First-principles data

According to r2SCAN meta-GGA, Ruddlesden-Popper dibarium stannate (uniaxial strain ε = +1% along [110]) has a V/N of 16.6 Å³ per atom. When unstrained Ba2SnO4 (I4/mmm) is measured, the volume is 16.17 Å³/atom (diffraction).
At the SevenNet-0+D3(BJ) (machine-learned potential) level, monoclinic C₁₈H₈N₄O₂ [C2/m, monoclinic] (uniaxial strain ε = -2% along [100]) shows an elastic strain energy of 0.032 meV atom⁻¹ and a uniaxial stress σ (positive in tension) of -0.107 GPa.
According to PET-MAD-S 1.6+D3(BJ) (machine-learned potential), rhombohedral MgBe₃SeTe₃ [R3m, rhombohedral] has a softest optical mode frequency at q = 0 (negative if unstable) of 43.38 cm-1.
According to LAK, rhombohedral BaNbSb₂ [R3̄m, rhombohedral] has a theoretical band gap E_g of 0.00 eV.
At the HSE06 hybrid DFT level, trigonal Ge₃Si₅C₈ [P3m1, trigonal] shows a theoretical band gap E_g of 0.00 eV.
According to MACE-MPA-0 (machine-learned potential), Ti2TaAlIr4Pt8 [Fmm2] has a V/N of 15.1 Å³ per atom.
At the r2SCAN meta-GGA level, tetragonal In₅GaTe₈ [I4̄, tetragonal] (under 1.5 GPa) shows a mean density of states in a window of roughly ±0.4 eV centred on E_F of 0.257 states/eV per atom.
At the r2SCAN meta-GGA level, orthorhombic Ti₂Sb₂TeSe [Imm2, orthorhombic] (under 0.5 GPa) shows a mean density of states in a window of roughly ±0.2 eV centred on E_F of 0.197 states/eV per atom.